DFT results

Compound & Space group & System & Functional & Remark & Result & observed \\
\hline
Sr2AsCl & R-3m & +2% biaxial strain in the (0001) plane & r²SCAN+rVV10 & - & average volume per atom 31.2 Å³/atom & - \\
trigonal O4SiZn2 & P-3m1, no. 164 & - & SOGGA & - & elastic-constant Debye temperature TD 424.2 K & O4SiZn2 (willemite, R-3): Debye temperature = 815 K (298 K, calorimetric, effective value from heat capacity at room temperature) \\
orthorhombic AlInN2 & Pmn2_1, no. 31 & ε_[010] = +1.6%, uniaxial & r2SCAN & - & average volume per atom 12.8 Å³/atom & - \\
tetragonal Ba2NSbSr & P4/mmm, no. 123 & - & LDA & - & ΔEf -1.17 eV per atom & - \\
trigonal TiYZr & P3m1, no. 156 & using the YScZr cell parameters & rev-vdW-DF2 & - & electronic density of states near the Fermi level (within about 0.2 eV) 1.857 states/eV per atom; avg. Fermi velocity vF 2.184 10⁵ m/s & - \\
trigonal AgCu3Ga2 & P3m1, no. 156 & - & PBEsol & - & minimum optical phonon frequency ω_min at the Γ point (imaginary modes negative) 41.07 1/cm; ρab (phonon-limited, 300 K) 7.172 μΩ-cm; phonon contribution to the c-axis resistivity at 300 K 8.349 μΩ-cm; λ 0.430; electronic mean free path ℓ at 300 K 11.53 nm & - \\
tetragonal AgClSSr & P4/nmm, no. 129 & ε_[001] = -1.2%, uniaxial & r²SCAN+D3(BJ)-ATM & - & total (electronic + ionic) dielectric constant 23.1 & - \\
cubic Br6PdTl2 & Fm-3m, no. 225 & - & HSE06 & - & ΔEf -0.68 eV per atom & - \\
WC-type NNb & - & under an applied pressure of 2.5 GPa & PET-OMAD-S (machine-learned potential) & - & c44 189.8 GPa; Poisson's ratio (Hill) 0.242; aggregate compressional wave velocity VP 8.181 km s⁻¹; S-wave velocity of the polycrystalline material 4.776 km s⁻¹; elastic-constant Debye temperature TD 718.4 K & NNb (hexagonal epsilon-NNb, P63/mmc) at ambient pressure: Poisson's ratio = 0.272 (ceramic, 300 K, ultrasonic interferometry), longitudinal speed of sound = 8.77 km/s (ceramic, 300 K, ultrasonic interferometry), transverse speed of sound = 4.91 km/s (ceramic, 300 K, ultrasonic interferometry); NNb (phase not stated) at ambient pressure: Debye temperature = 309 K \\
rhombohedral As7Ga2In5 & R3m, no. 160 & - & HSE06 & - & calculated E_gap 0.38 eV & - \\
trigonal CdHg2S6Zn3 & P3m1, no. 156 & - & r²SCANh & - & calculated E_gap 1.26 eV & - \\
monoclinic BiCs2LaS4 & P2/m, no. 10 & - & r2SCAN & - & calculated density 4.842 g/cm³; mean nearest-neighbour distance 3.040 Å; length of lattice vector a 7.377 Å; b-axis lattice constant 4.267 Å; cell length c 8.448 Å; lattice angle β of the conventional cell 106.9 deg & - \\
Rb2PdF3Br & Amm2 & - & PET-MAD-S 1.6+D3(BJ) (machine-learned potential) & - & ΔEf -2.20 eV per atom & - \\
monoclinic CGe3Si6 & Cm, no. 8 & - & GFN1-xTB (tight binding) & - & average volume per atom 20.5 Å³/atom & - \\
rosiaite-type O6Sb2Sr & - & - & WC & - & average volume per atom 14.5 Å³/atom & volume = 14.35 Å³/atom (294 K, diffraction) \\
tetragonal Cu2HfPt & P4/mmm, no. 123 & - & SevenNet-0 (machine-learned potential) & - & minimum optical phonon frequency ω_min at the Γ point (imaginary modes negative) 63.96 1/cm & - \\
monoclinic Al3GaN3P & Cm, no. 8 & -1.5% equibiaxial strain in (010) & HISS & - & average volume per atom 12.4 Å³/atom & - \\
orthorhombic GeSi3Sn4 & Pmm2, no. 25 & - & PET-OMat-S (machine-learned potential) & - & elastic-constant Debye temperature TD 281.6 K & - \\
tetragonal Cd2STe & P-4m2, no. 115 & ε_[100] = +1.2%, uniaxial & HSE06 & - & calculated E_gap 1.34 eV & - \\
CuSbS & Pnma & - & HISS & - & calculated E_gap 1.04 eV & - \\
rhombohedral GePd3Sr2 & R-3m, no. 166 & - & HSEsol & - & calculated E_gap 0.00 eV & - \\
tetragonal AlMgSn2Sr & I-4m2, no. 119 & - & r2SCAN & - & average volume per atom 27.1 Å³/atom & - \\
orthorhombic IrMoNiW & Pmmm, no. 47 & - & SevenNet-l3i5 (machine-learned potential) & - & Hill-averaged shear modulus GH 95.49 GPa; aggregate Young's modulus Y (VRH) 259.8 GPa; Poisson's ratio (Hill) 0.360; aggregate compressional wave velocity VP 5.330 km s⁻¹; S-wave velocity of the polycrystalline material 2.490 km s⁻¹; elastic-constant Debye temperature TD 343.8 K & - \\
tetragonal GaInNa2Se4 & I-4, no. 82 & - & r²SCAN+D3(BJ)-ATM & - & calculated E_gap 2.17 eV & - \\
rhombohedral TiW4 & R-3m, no. 166 & using the TiTa4 cell parameters & PBEsol & - & electronic density of states near the Fermi level (within about 0.2 eV) 0.572 states/eV per atom & - \\
orthorhombic Al3GaP3Sb & Pmm2, no. 25 & - & PBEsol & doubtful & orientationally averaged electronic relative permittivity εr,∞ 10.07; zero-frequency electronic refractive index (directional average) 3.173 & - \\
ZnSb2 & Immm & on the lattice of MgSb2 & r2SCAN & - & electronic density of states near the Fermi level (within about 0.2 eV) 0.422 states/eV per atom & - \\
rhombohedral MnO3Pt & R-3, no. 148 & - & vdW-DF-cx & - & highest spin moment of any atom 4.244 Bohr magnetons & - \\
trigonal Pb2SSe2Zn & P-3m1, no. 164 & - & TM & - & average volume per atom 24.2 Å³/atom & - \\
Zn3SSeTe & Cm & +1.12% shear strain between [001] and [010] & PBEsol & doubtful & total (electronic + ionic) dielectric constant 10.6 & - \\
MgCdTe2 & Pmn21 & - & PBEsol & - & total (electronic + ionic) dielectric constant 9.4 & - \\
hexagonal B2Nb4PSn & P-6m2, no. 187 & - & HSE06 & - & electronic density of states near the Fermi level (within about 0.2 eV) 0.300 states/eV per atom & - \\